## NiCd (Fd-3m), (110) surface
r2SCAN meta-GGA results
surface energy: 1.26 J/m2

## KSn3As3 (Pnma), (102) surface
r2SCAN+rVV10 results
surface energy: 0.49 J/m2

## Pd2ZrGe (P6_3/mmc, #194)
r2SCAN meta-GGA results
shear modulus: 56 GPa
Young's modulus: 151 GPa

## Zr3Zn3N (Fd-3m, #227), He_i
r2SCAN meta-GGA results
binding energy of one added He atom: -2.72 eV
volume that one added He atom takes up: 3.0 Å³
change of the cell's net moment with one He atom added: 0.00 μB

## GdCo2Si2 (I4/mmm, #139)
r2SCAN meta-GGA results
root-mean-square Fermi velocity: 3.60 10⁵ m/s
plasma frequency along a: 3.17 eV
plasma frequency along b: 3.17 eV
plasma frequency along c: 3.10 eV

## Rb3CdI5 (I4/mcm)
HSEsol results
calculated band gap: 3.61 eV

## LiCaBi (Pnma, #62)
HSE06 hybrid DFT results
calculated band gap: 1.04 eV

## WC-type VN (P-6m2, #187)
DFT (PBEsol) results
net magnetic moment: 0.00 μB/atom

## DyFe2Al (10-11) (P-3m1, #164)
r2SCAN meta-GGA results
surface energy: 1.62 J/m2

## Tl2TiO3 (Pnma, #62)
HSE06 hybrid DFT results
calculated least direct gap: 2.56 eV
density: 6.97 g/cm³
energy above competing phases: -67 meV/atom

## MgIn2Te4 (I-4, #82)
an optimally tuned hybrid (PBE-based, with a spin-orbit correction) results
calculated excess of the least direct gap over the band gap, by the optimally tuned hybrid: 0.00 eV

## BTe (P6_3/mmc, #194)
HSE06 hybrid DFT results
calculated band gap: 1.54 eV

## Nb3W5 (110) (Im-3m, #229)
r2SCAN meta-GGA results
remark: on the NbW3 side of (110), next to Nb and W
energy of H2's fragments side by side in r2SCAN: -1.90 eV

## PdAu8Sc7S16 (C2/m, #12)
r2SCANh results
density: 5.80 g/cm³
energy above competing phases: 47 meV/atom

## Ta3Pd3Te14 (P2_1/m, #11)
HSE06 hybrid DFT results
calculated band gap: 0.00 eV
measured: band gap 0 eV (monoclinic layered, PdTe2 chains, metallic, no gap)

## Pt3B (P6_322, #182)
r2SCAN meta-GGA results
shear modulus: 33 GPa
Young's modulus: 95 GPa